First-principles data

DFT (PBEsol) predicts that silver iodide (space group Fm-3m) has a V/N of 27 Å³/atom. Experimentally, AgI (P6mm) has a volume of 34.45 Å³/atom (diffraction). rigid-ion Morse (force field) predicts that CrFeO3 (space group R-3) (-2.4% uniaxial strain along [0001]) has a V/N of 10 Å³/atom. PET-MAD-S 1.6 (machine-learned potential) predicts that CSi2 (space group Imma) has a V/N of 12 Å³/atom. DFT (PBEsol) predicts that CsLiMoS4 (space group F-43m) has a V/N of 40 Å³/atom. SevenNet-l3i5 (machine-learned potential) predicts that MgHg2ZnSe4 (space group I-42m) has a V/N of 28 Å³/atom. rigid-ion Morse (force field) predicts that ScZnAlO4 (space group R3m) ((0001) in-plane biaxial strain of +1%) has a V/N of 11 Å³/atom. DFT (PBEsol) predicts that Li4NbO4 (space group I4/m) ((001) in-plane biaxial strain of +1%) has a V/N of 11 Å³/atom. PET-OMat-S (machine-learned potential) gives W4Re (space group R-3m) a V/N of 16 Å³/atom. DFT (PBEsol) predicts that LaAgZnAs2 (space group P3m1) has a V/N of 22 Å³/atom. SevenNet-0 (machine-learned potential) gives GeSSe (space group P1) (remark: doubtful: it relaxed to a cell whose proportions differ from the given one's by over 8%) a V/N of 27 Å³/atom. CHGNet 0.3.0 (machine-learned potential) gives marcasite-type ruthenium diphosphide (space group Pnnm) a V/N of 15 Å³/atom. Experimentally, it has a volume of 14.42 Å³/atom (diffraction). EAM (force field) gives W3Pt (space group Pm-3m) a V/N of 17 Å³/atom. DFT (PBEsol) gives ordered Ge1.5Si1.5N4 (space group P-6) a V/N of 11 Å³/atom. r²SCAN+D3(BJ) predicts that C (space group Fd-3m) (-0.5% biaxial strain in the (111) plane) has a V/N of 6 Å³/atom. Experimentally, unstrained C (Fd-3m) has a volume of 5.67 Å³/atom (323 K, diffraction). PET-OMat-S (machine-learned potential) predicts that C49 titanium disilicide (uniaxial strain ε = +0.75% along [010]) has a V/N of 14 Å³/atom. Measurements on unstrained TiSi2 (Fddd) find a volume of 14.14 Å³/atom (diffraction). DFT (PBE) gives BaCo2Bi2O (space group P4/mmm) (-1.5% biaxial strain in the (001) plane) a V/N of 22 Å³/atom. DFT (PBEsol) gives MnP-type iron monophosphide a V/N of 11 Å³/atom. In experiments on it, the volume is 11.80 Å³/atom (diffraction). DFT (PBE) predicts that NaScBi2Sb2 (space group Amm2) has a V/N of 28 Å³/atom. GFN1-xTB (tight binding) gives delta′-Ti2N (space group I41/amd) a V/N of 12 Å³/atom. In the lab, Ti2N (I41/amd) shows a volume of 12.58 Å³/atom (diffraction). MACE-MPA-0 (machine-learned potential) gives Sr2BiNbS6 (space group P4/mmm) a V/N of 27 Å³/atom. MACE-MPA-0 (machine-learned potential) predicts that D022 niobium trialuminide (space group I4/mmm) ((001) in-plane biaxial strain of +2.25%) has a V/N of 16 Å³/atom. PET-MAD-S 1.6 (machine-learned potential) gives In2Ga3AsN4 (space group P1) a V/N of 15 Å³/atom. WC gives α-tin a V/N of 35 Å³/atom. Experiment gives Sn (Fd-3m) a volume of 34.19 Å³/atom (diffraction). PET-MAD-S 1.6 (machine-learned potential) gives ordered In0.75Ga0.25Te (space group I422) a V/N of 32 Å³/atom.